compound	symmetry	theory	remark	calculated band-gap energy [eV]	measured
monoclinic Na5InS4	#4	r2SCAN	-	2.54	-
rhombohedral Sm3Tl4	#148	PBE	4f levels left out	0.00	-
tetragonal RbFeVO4	#82	r2SCAN	-	0.15	-
tetragonal Sr2CoH5	#107	HSE06	-	0.90	-
orthorhombic copper metasilicate	#51	r2SCAN+rVV10	-	1.66	CuSiO3 (dehydrated dioptase, R-3): band gap 3.52 eV (powder, 300 K, UV-VIS reflectance)
Tl3TaSe4	I-43m	HSE06	-	2.91	-
delafossite AgAlO2	R-3m	HSE06	-	2.83	band gap 3.2 eV (3-layer polytype, powder, diffuse reflectance)
tetragonal potassium tetrafluoroferrate(III)	#88	r2SCAN+U	-	4.50	-